Formula  Space group  System  Method  Result  measured
HfTiZnN  P2/c  superlattice, 2/2 stacking  DFT (PBEsol)  density of states within about 0.4 eV of the Fermi level 0.497 states/eV per atom  -
YZn2AlGa  P4/nmm  1 + 1 superlattice  r2SCAN meta-GGA  density of states within about 0.4 eV of the Fermi level 0.251 states/eV per atom  -
LaPdGaN  P4/nmm  -  WC  density of states within about 0.4 eV of the Fermi level 0.345 states/eV per atom  -
L10 TaIr  -  -  SOGGA  density of states within about 0.4 eV of the Fermi level 0.729 states/eV per atom; highest zone-centre vibration of the computed cell 184.5 cm⁻¹  -
Co₂PtCu₃  Amm2  -  r2SCAN meta-GGA  density of states within about 0.4 eV of the Fermi level 0.673 states/eV per atom; spin polarisation near the Fermi level -55.89 %; largest spin moment on one atom 1.990 μB  -
LuTi₂Ir₂  I4/mmm  -  DFT (PBEsol)  density of states within about 0.4 eV of the Fermi level 0.844 states/eV per atom  -
ScNi  Pm-3m  -  HSE06 hybrid DFT  density of states within about 0.4 eV of the Fermi level 0.463 states/eV per atom  -
MgCu₂SnSe₄  P4̄2m  -  DFT-LDA  density of states within about 0.4 eV of the Fermi level 0.204 states/eV per atom  -
Fe3Ge  Pm-3n  -  HSE06 hybrid DFT  density of states within about 0.4 eV of the Fermi level 0.274 states/eV per atom; spin polarisation near the Fermi level -43.72 %; largest spin moment on one atom 3.045 μB  Fe3Ge (Pm-3m): ordered moment 2.2 μB (for Fe, magnetization and Mossbauer spectroscopy)
body-centered cubic Au  -  -  TPSS  density of states within about 0.4 eV of the Fermi level 0.280 states/eV per atom  -
V3Cr3Sn2  R-3  2 + 2 superlattice  HSE06 hybrid DFT  density of states within about 0.4 eV of the Fermi level 0.444 states/eV per atom  -
Zn₂VSe₂S₂  C2  superlattice, 1/1 stacking  WC  density of states within about 0.4 eV of the Fermi level 0.314 states/eV per atom; spin polarisation near the Fermi level 93.64 %; largest spin moment on one atom 0.963 μB  -
MnAlB  C2/m  -  DFT (PBEsol)  density of states within about 0.4 eV of the Fermi level 0.334 states/eV per atom  -
Ti3Ge  Pm-3n  -  r2SCAN meta-GGA  density of states within about 0.4 eV of the Fermi level 1.332 states/eV per atom  -
TaFe₂Ni₂Zn  P4̄m2  superlattice, 2/2 stacking  r2SCAN meta-GGA  density of states within about 0.4 eV of the Fermi level 0.742 states/eV per atom; spin polarisation near the Fermi level -23.53 %; largest spin moment on one atom 2.464 μB  -
Nb₂Co₃Si Laves phase  -  -  r2SCAN meta-GGA  density of states within about 0.4 eV of the Fermi level 1.050 states/eV per atom  -
U₂CuAuSn₂  P6̄m2  superlattice, 1/1 stacking  HSE06 hybrid DFT  density of states within about 0.4 eV of the Fermi level 0.489 states/eV per atom; spin polarisation near the Fermi level 21.08 %; largest spin moment on one atom 2.227 μB  -
VPt  P4/mmm  -  r2SCAN meta-GGA  density of states within about 0.4 eV of the Fermi level 0.750 states/eV per atom  -
Ca₂Ir₂In  Immm  -  SOGGA11  density of states within about 0.4 eV of the Fermi level 0.490 states/eV per atom  -
B19 WIr  Pmma  -  DFT (PBEsol)  density of states within about 0.4 eV of the Fermi level 0.627 states/eV per atom  -
Ce2O3  P-3m1  -  WC  density of states within about 0.4 eV of the Fermi level 1.925 states/eV per atom; spin polarisation near the Fermi level 74.45 %; largest spin moment on one atom 0.844 μB  -
TaTi  Pmmm  superlattice, 1/1 stacking  SCAN  density of states within about 0.4 eV of the Fermi level 1.229 states/eV per atom  -
CoPdNi₆Ge₄  P4mm  superlattice, 2/2 stacking  r2SCAN meta-GGA  density of states within about 0.4 eV of the Fermi level 0.469 states/eV per atom  -
B2 PdAl  Pm3̄m  -  SG4  density of states within about 0.4 eV of the Fermi level 0.323 states/eV per atom  -
TaWN  P4/nmm  -  MS2  density of states within about 0.4 eV of the Fermi level 0.263 states/eV per atom  -
Mn₂N  Pnnm  -  optB86b-vdW  density of states within about 0.4 eV of the Fermi level 0.915 states/eV per atom; spin polarisation near the Fermi level 9.62 %; largest spin moment on one atom 1.782 μB  Mn2N (orthorhombic, Pbcn): ordered moment 1.6 μB (for Mn, 120 K)
Hf₂V₂FeRuNi₂  Pmm2  superlattice, 1/1 stacking  MS-B86bl  density of states within about 0.4 eV of the Fermi level 0.960 states/eV per atom  -
TlCuO2  P63/mmc  -  mTASK  density of states within about 0.4 eV of the Fermi level 0.769 states/eV per atom  -
Hf₂Al₃  Fdd2  -  DFT (PBEsol)  density of states within about 0.4 eV of the Fermi level 0.519 states/eV per atom  -
Sc₃BiSbTe  P2/m  superlattice, 1/1 stacking  r2SCAN meta-GGA  density of states within about 0.4 eV of the Fermi level 0.448 states/eV per atom  -
ordered HfTa₀.₅Nb₀.₅Cr₄  P4̄m2  superlattice, 2/2 stacking  HSE06 hybrid DFT  density of states within about 0.4 eV of the Fermi level 0.404 states/eV per atom  -
YSn  Cmcm  -  r2SCAN meta-GGA  density of states within about 0.4 eV of the Fermi level 0.507 states/eV per atom  -